| Compound | Space group | Case | Theory | Volume [Å³ per atom] | experimental value |
|---|---|---|---|---|---|
| magnesium tantalum niobium oxide MgTaNbO6 | P-421m, no. 113 | - | r2SCAN | 11 | - |
| sphalerite zinc telluride | - | under biaxial strain of -1% in the (110) plane | SevenNet-l3i5 (machine-learned potential) | 29 | unstrained ZnTe (F-43m): volume = 28.22 Å³/atom (diffraction) |